Computed values

We ran DFT-r2SCAN on hexagonal FeGe and found that its density of states within about 0.2 eV of the Fermi level is 0.527 states/eV per atom, its spin polarisation near the Fermi level is 0.85 % and its largest spin moment on one atom is 2.367 μB. Measurements on FeGe (P6/mmm) find an ordered moment of 1.6 μB (single crystal, for Fe, 4.2 K, single-crystal neutron diffraction).

When orthorhombic InTe2 (space group Cmcm, orthorhombic) is calculated with DFT (LDA) (remark: doubtful), the density of states within about 0.2 eV of the Fermi level is 0.456 states/eV per atom.

When La2Co2CSi2 (space group C2/m) is calculated with DFT-r2SCAN, the density of states within about 0.2 eV of the Fermi level is 0.578 states/eV per atom.

We ran TASK on orthorhombic VMo4Sn (space group Cmmm, orthorhombic) (at 3 GPa) and found that its density of states within about 0.2 eV of the Fermi level is 0.870 states/eV per atom.

When trigonal In2AlNAs2 (space group P-3m1, trigonal) is calculated with DFT-r2SCAN, the density of states within about 0.2 eV of the Fermi level is 0.310 states/eV per atom.

We ran HSEsol+SOC on SrAu2Ga2 (space group P4/nmm) (at 3 GPa) and found that its density of states within about 0.2 eV of the Fermi level is 0.344 states/eV per atom.

We ran DFT-PBEsol on RuCo2CuAl4 (space group I4/mmm) (+1.5% biaxial strain in the (001) plane) and found that its density of states within about 0.2 eV of the Fermi level is 0.485 states/eV per atom, its energy relative to the unstrained cell is 3.620 meV/atom and its mean in-plane stress, positive in tension is 2.843 GPa.

We ran r²SCAN-L on tetragonal YZnPb2 (space group P4/nmm, tetragonal) and found that its density of states within about 0.2 eV of the Fermi level is 0.445 states/eV per atom.

When monoclinic BaBi2 (space group P2_1/m, monoclinic) is calculated with r²SCAN+SOC, the density of states within about 0.2 eV of the Fermi level is 0.243 states/eV per atom.

We ran N12 on UPS (space group I4/mmm) and found that its density of states within about 0.2 eV of the Fermi level is 1.496 states/eV per atom, its spin polarisation near the Fermi level is 65.94 % and its largest spin moment on one atom is 1.776 μB. Experiment gives UPS (ZrSiS type, P4/nmm) an ordered moment of 1.6 μB (for U).

When orthorhombic TaMo3Ir2Co2 (space group Fmm2, orthorhombic) is calculated with DFT-r2SCAN, the density of states within about 0.2 eV of the Fermi level is 0.687 states/eV per atom.

When hexagonal Sc3CoGa3Ge2 (space group P-62m, hexagonal) (+0.75% uniaxial strain along [1-100]) is calculated with DFT-HSE06, the density of states within about 0.2 eV of the Fermi level is 0.208 states/eV per atom, the energy relative to the unstrained cell is 0.474 meV/atom and the uniaxial stress, positive in tension is 1.233 GPa.

When tetragonal LaPtGa3 (space group I4mm, tetragonal) is calculated with AM05, the density of states within about 0.2 eV of the Fermi level is 0.462 states/eV per atom.

When tetragonal Ti2Co (space group I4/mmm, tetragonal) (+1.2% uniaxial strain along [110]) is calculated with DFT (LDA), the density of states within about 0.2 eV of the Fermi level is 0.966 states/eV per atom, the mean Fermi velocity is 2.583 10⁵ m/s and the largest spin moment on one atom is 0.000 μB.

We ran rev-vdW-DF2 on HfAgSi2 (space group P4/nmm) (on the lattice of HfCuSi2) and found that its density of states within about 0.2 eV of the Fermi level is 0.349 states/eV per atom.

We ran DFT-r2SCAN on MoCo3Si2 (space group P4/mmm) and found that its density of states within about 0.2 eV of the Fermi level is 0.407 states/eV per atom, its spin polarisation near the Fermi level is 40.68 %, its shear modulus (Hill average) is 117.2 GPa, its Young's modulus (Hill average) is 304.5 GPa, its elastic constant C11 is 367.2 GPa and its elastic constant C12 is 178.7 GPa.

When monoclinic NbMo2S3Se3 (space group Cm, monoclinic) is calculated with r²SCAN+D3(BJ), the density of states within about 0.2 eV of the Fermi level is 0.315 states/eV per atom.

When CoPt3Ni2Si3 (space group Imm2) is calculated with DFT-HSE06, the density of states within about 0.2 eV of the Fermi level is 0.423 states/eV per atom.

We ran AM05 on tetragonal Ni8Ga (space group I4/mmm, tetragonal) and found that its density of states within about 0.2 eV of the Fermi level is 1.458 states/eV per atom, its spin polarisation near the Fermi level is -59.66 % and its largest spin moment on one atom is 0.426 μB.

We ran r²SCAN-L on BaSrRh2O6 (space group P3m1) (+3.6% biaxial strain in the (0001) plane) and found that its density of states within about 0.2 eV of the Fermi level is 0.635 states/eV per atom, its energy relative to the unstrained cell is 15.07 meV/atom and its mean in-plane stress, positive in tension is 4.728 GPa.

When orthorhombic FePtNi2Si5 (space group Imm2, orthorhombic) is calculated with DFT-PBEsol, the density of states within about 0.2 eV of the Fermi level is 0.509 states/eV per atom and the spin polarisation near the Fermi level is -3.40 %.

We ran BEEF-vdW on MnIr2In4 (space group R-3m) (remark: not the ground state) and found that its density of states within about 0.2 eV of the Fermi level is 0.393 states/eV per atom, its spin polarisation near the Fermi level is -29.38 % and its largest spin moment on one atom is 3.624 μB.

We ran DFT (LDA) on FeRh2Al3 (space group P4/mmm) (+5.4% shear strain between [100] and [001]) and found that its density of states within about 0.2 eV of the Fermi level is 0.532 states/eV per atom.

When tetragonal MgGa6Al (space group P4/mmm, tetragonal) (at 5 GPa) is calculated with r²SCAN+rVV10, the density of states within about 0.2 eV of the Fermi level is 0.333 states/eV per atom.